Calculated properties

At the LDA level, a Se dopant on a Cu site in chalcopyrite CuBS2 (sublattice concentration 1/8) shows a calculated largest energy gap near the Fermi level of 1.151 eV and a calculated highest occupied to lowest unoccupied eigenvalue gap of 0.000 eV. In experiments on CuBS2 (I-42d), the optical gap is 3.61 eV (at an unstated temperature, by diffuse reflectance, on a powder).

According to HSE06+D3(BJ), NbCl2BrI (Immm, no. 71) has a calculated largest energy gap near the Fermi level of 1.964 eV and a calculated highest occupied to lowest unoccupied eigenvalue gap of 1.964 eV.

According to HSE06, neutral Si on the Cu site in Cu2MnSiS4 (Pmn21, no. 31) (supercell of 32 atoms) has a calculated largest energy gap near the Fermi level of 1.764 eV, a calculated highest occupied to lowest unoccupied eigenvalue gap of 1.764 eV, a total spin moment per cell of 19 Bohr magnetons and a highest spin moment of any atom of 4.441 Bohr magnetons.

At the HSE06 level, BaLaF5 (C2/c, no. 15) shows a calculated largest energy gap near the Fermi level of 9.254 eV and a calculated highest occupied to lowest unoccupied eigenvalue gap of 9.254 eV.

According to GW (G₀W₀@r2SCAN), a neutral Se interstitial in In2SeS (P3m1) (36-atom cell) has a calculated largest energy gap near the Fermi level of 1.380 eV and a calculated highest occupied to lowest unoccupied eigenvalue gap of 1.380 eV.

At the DD-RSH-CAM level, a Fe dopant on a Sc site in thortveitite-type Sc2Si2O7 (sublattice concentration 1/8) shows a calculated largest energy gap near the Fermi level of 7.812 eV, a calculated highest occupied to lowest unoccupied eigenvalue gap of 7.812 eV, a total spin moment per cell of 5 Bohr magnetons and a highest spin moment of any atom of 4.470 Bohr magnetons.

At the DSH level, a Pt dopant on an Au site in Cs5AuO2Se (P4/mmm, no. 123) (sublattice concentration 1/4) (remark: doubtful) shows a calculated largest energy gap near the Fermi level of 3.344 eV.

At the SOGGA level, HfNb3O6 (R-3, no. 148) shows a calculated largest energy gap near the Fermi level of 0.982 eV and a calculated highest occupied to lowest unoccupied eigenvalue gap of 0.982 eV.